When K₇TaAs₄ (Pmn2₁) is calculated with r²SCAN, the electronic permittivity is 5.22.
We ran r2SCAN+D4 on H₅IO₃ (Pc) and found that its field gradient Vzz at I is 192.57 10²¹ V/m², its asymmetry η of the gradient at I is 0.01 and its frequency of ¹²⁷I's highest NQR line is 961.0 MHz.
When Sr₂LuTaO₆ (P2₁/c) is calculated with HSE06, the theoretical band gap is 5.5 eV.
When ZrSn (F-43m) is calculated with r2SCAN+rVV10, the density is 4.95 g/cm³, the energy above competing phases is 1198 meV/atom and the cohesive energy is 4.17 eV/atom.
When Hf₂Cd (I4/mmm) is calculated with phonons alone in r2SCAN, at 300 K, the mean free path of electrons at 300 K is 3.9 nm.
When Li4MoRh6Sb6 (Im-3m) is calculated with a learned potential, Reuss's bound at 300 K, on a structure that the potential relaxed and DFT didn't, the Reuss bulk modulus at 300 K by a learned potential is 115.6 GPa.
When AgBTe₂ (I-42d) is calculated with r²SCAN, the electronic permittivity is 10.29.
When Ba2BiAlO6 (Fm-3m) (temperature: 300) is calculated with Boltzmann equation in PET-MAD, on a structure that the potential relaxed and DFT didn't, the share of the lattice thermal conductivity that is tunnelling between modes at 300 K by the Boltzmann equation in a learned potential is 8 %, the share of the heat-carrying phonons' scattering that is by four-phonon collisions at 300 K by the Boltzmann equation in a learned potential is 6 % and the free path beyond which half of the heat is carried at 300 K by the Boltzmann equation in a learned potential is 19.6 nm.
When ScMg₂NbC (P3m1) is calculated with GGA-PBEsol, the resistivity at 300 K of a square wire 8 nm wide is 32.1 μΩ cm.
When BeGe₂F₆ (C2) is calculated with r2SCAN+rVV10, the formation energy is -2.6 eV/atom.
When Na₂ZrS₃ (C2/m) is calculated with r²SCAN, the theoretical band gap is 2.2 eV.
When Mg₆CdIn (P-6m2) is calculated with r²SCAN, the magnetic moment is 0.0 μB/atom.
When Bi₄O₇ (P2₁2₁2₁) is calculated with HSE06, the theoretical band gap is 1.9 eV. As measured, Bi4O7 (P-1) has a band gap of 1.89 eV (optical gap quoted from earlier work).
When Rb₅TaCu₂P₄ (P-1) is calculated with r²SCAN, the volume is 29 Å³/atom.
We ran r²SCAN on NaCl (sodium chloride) (F-43m) and found that its largest longitudinal piezoelectric stress coefficient e is 0.33 C/m², its largest longitudinal piezoelectric strain coefficient d is 29.8 pC/N, its largest longitudinal piezoelectric voltage coefficient g is 654.0 mV m/N, its largest piezoelectric shear coefficient of any cut is 51.6 pC/N, its hydrostatic piezoelectric coefficient is 0.0 pC/N and its largest coupling k² of a plate's longitudinal thickness vibration is 11.6 %.
When MnPdCuSn (R-3m) is calculated with r²SCAN, the volume is 16 Å³/atom.